Computed values

Calculations on Mo2 Se4 Te2 W1 (space group #156) (+1.2% [112̄0] uniaxial strain) with HSE06+D3 yield a cell volume per atom of 22 Å³/atom.
With PET-OMAD-S (machine-learned potential), we obtain for Au1 Cd5 (space group #11) (remark: doubtful: it relaxed to a cell whose proportions differ from the given one's by over 8%) a cell volume per atom of 20 Å³/atom.
With SevenNet-l3i5 (machine-learned potential), we obtain for Ca1 Mn2 O5 (space group #59) (remark: not the ground state; doubtful) a cell volume per atom of 11 Å³/atom.
With r²SCAN, we obtain for Ag4 Al3 (space group #107) a cell volume per atom of 17 Å³/atom.
With WC, we obtain for La2Ni2SnSiAs2 (space group P4mm) a cell volume per atom of 21 Å³/atom.
Calculations on C1 Sc2 (space group #164) (at p = 8 GPa) with HISS yield a cell volume per atom of 17 Å³/atom.
In the lab, N1 Ti1 (Fm-3m) shows a volume of 9.49 Å³/atom (diffraction). Calculations on N1 Ti1 (space group #194) with SCAN+rVV10 yield a cell volume per atom of 10 Å³/atom.
With GGA-PBEsol, we obtain for Au1 In1 S1 (space group #166) a cell volume per atom of 24 Å³/atom.